{"formula": "monoclinic Cu₂SiS₃", "case": "+3.6% [010]/[100] shear strain", "xc": "DFT (r2SCAN)", "minimum optical phonon frequency ω_min at the Γ point (imaginary modes negative) [cm^-1]": 69.68}
{"formula": "L10 VIr", "sg": "P4/mmm", "case": "+1.8% shear strain between [110] and [001]", "xc": "PBEsol+D3(BJ)-ATM", "remark": "without LO-TO splitting", "highest phonon wavenumber at q = 0 (without LO–TO splitting) [cm^-1]": 262}
{"formula": "tetragonal Zr₄FePd", "sg": "#123", "xc": "DFT (PBEsol)", "remark": "without LO-TO splitting", "highest phonon wavenumber at q = 0 (without LO–TO splitting) [cm^-1]": 223}
{"formula": "tetragonal CaAuAl", "sg": "#129", "xc": "PET-MAD-S 1.6 (machine-learned potential)", "remark": "without LO-TO splitting", "highest phonon wavenumber at q = 0 (without LO–TO splitting) [cm^-1]": 282}
{"formula": "K2NiF4-type Ba₂ZrO₄", "xc": "hybrid DFT (HSE06)", "calculated lowest direct band-gap energy E_dir [eV]": 4.788}
{"formula": "monoclinic ordered Mg₀.₂₅Zn₁.₇₅SO", "sg": "#8", "xc": "PBEsol+D3(BJ)", "remark": "doubtful: it includes the strain energy of another functional's geometry", "excess enthalpy over a mechanical mixture of P3m1 MgZn₇O₈ and P3m1 MgZn₇S₈ [meV per atom]": 59.27}
{"formula": "1T-TiS₂", "sg": "#164", "case": "+3.38% [112̄0]/[11̄00] shear strain", "xc": "vdW-DF-cx", "D(E) averaged from about 0.2 eV below to about 0.2 eV above EF [states/eV per atom]": 0.184, "mean magnitude of the group velocity on the Fermi surface [10⁵ m/s]": 3.070, "ΔE vs. the undeformed cell [meV per atom]": 4.001, "shear stress [GPa]": 2.042}
{"formula": "Cs2AuCl", "sg": "Cmcm", "case": "+2.4% biaxial strain in the (001) plane, other dimensions held", "xc": "hybrid DFT (HSE06)", "calculated lowest direct band-gap energy E_dir [eV]": 0.956, "ΔE vs. the undeformed cell [meV per atom]": 3.887, "direction-averaged in-plane stress σip (positive for tension) [GPa]": 0.559}
{"formula": "tetragonal SrCu₂GeP", "sg": "#107", "xc": "DFT (r2SCAN)", "electrical resistivity at 300 K [μΩ cm]": 16.3}
{"formula": "chalcopyrite AgAlTe₂", "case": "under 2 GPa", "xc": "PET-MAD-S 1.6+D3(BJ) (machine-learned potential)", "volume per atom [Å3/atom]": 29.0, "experiment": "AgAlTe2 (I-42d) at ambient pressure: volume 29.31 Å³/atom (diffraction)"}
{"formula": "tetragonal ZnAl₂Se₄", "sg": "#111", "case": "uniaxially strained by +1.5% along [110], zero transverse strain", "xc": "PBEsol+U", "minimum optical phonon frequency ω_min at the Γ point (imaginary modes negative) [cm^-1]": 81.56, "average electronic part of the relative permittivity": 6.560, "isotropically averaged refractive index n(λ → ∞)": 2.561}
{"formula": "monoclinic ordered Sr₀.₅Ca₁.₅GeO₄", "sg": "#6", "xc": "MS0", "hole effective mass mh* harmonically averaged over directions [m₀]": 2.327}
{"formula": "hexagonal YCo₃B₂", "sg": "#191", "case": "under 20 GPa", "xc": "HSEsol", "minimum optical phonon frequency ω_min at the Γ point (imaginary modes negative) [cm^-1]": 187.3}
{"formula": "Cu2HgSnSe2Te2", "sg": "Fmm2", "xc": "DFT (PBEsol)", "volume per atom [Å3/atom]": 26.8}
{"formula": "triclinic Na₂LiInBr₂Cl₄", "sg": "#1", "xc": "r2SCAN+D4", "remark": "doubtful: it includes the strain energy of another functional's geometry", "enthalpy of formation [eV per atom]": -1.78}
{"formula": "CaAu2Si", "sg": "R-3m", "case": "on the lattice of CaCu2Si", "xc": "DFT (r2SCAN)", "D(E) averaged from about 0.2 eV below to about 0.2 eV above EF [states/eV per atom]": 0.361, "mean magnitude of the group velocity on the Fermi surface [10⁵ m/s]": 8.767, "direction-averaged Drude plasma frequency [eV]": 7.207, "intraband plasma frequency ωp (E ∥ ab) [eV]": 8.509, "c-axis Drude plasma frequency [eV]": 3.317, "bulk resistivity × MFP, directional mean [10⁻¹⁶ Ω m²]": 9.623}